At the r2SCAN level, the (001) surface plane of Gd4C2Cl5 in Immm shows a specific surface energy of 0.21 J/m^2.
At the the study of adsorption in HSE06+D4 (starting from r2SCAN's structures) level, the (001) surface plane of stannite ZnCu2GeS4 in I-42m shows a S adsorption energy (HSE06+D4) of 1.08 eV.
According to the study of adsorption in HSE06 (starting from r2SCAN+rVV10's structures), the (110) surface plane of MgGeP2 in I-42d has a HSE06 adsorption energy of CO of -0.44 eV.
At the HSE06, as a correction to r2SCAN level, the (100) surface of HfSiO4 in I41/amd shows an EA (HSE06) of 1.89 eV and an ionization energy I from DFT-HSE06 of 9.13 eV.
At the PBEsol level, Hf15Ge16Sb in Cm shows a formation energy per atom of -0.61 eV per atom.
At the r2SCAN level, IrBa2O4 in I4/mmm shows an elastic shear modulus of 55 GPa and an elastic modulus (E) of 143 GPa.
At the r2SCAN level, HfMnNi6 in Fm-3m shows a maximum on-site magnetic moment of 3.70 Bohr magnetons, a magnetization of 0.67 T, a magnitude of the spin polarisation P at the Fermi energy of 10 % and a lowest energy among non-FM spin configurations, referenced to FM of 169 meV per magnetic atom.
According to an optimally tuned hybrid with spin-orbit coupling, LiGe2N3 in Cmc2_1 has a calculated VBM–CBM gap of 4.88 eV. As measured, LiGe2N3 (Cmc21) has a band gap of 3.9 eV (powder, diffuse reflectance).
At the r2SCAN+rVV10 level, CsPbIBr2 in P4/mbm shows an elastic shear modulus of 9 GPa and an elastic modulus (E) of 23 GPa.
According to r2SCAN+rVV10, Cu16Hg7OsSi8Te24S8 in Cm has a net magnetic moment μ of 0.00 μB per atom.
At the r2SCAN level, RhHoO3 perovskite shows a B_0 of 211 GPa.
According to r2SCANh, Cu16AsP15N32 in I-4 has a calculated band gap with SOC of 2.99 eV, a density of 5.41 g/cc and a ΔE vs. competing phases of 27 meV/atom.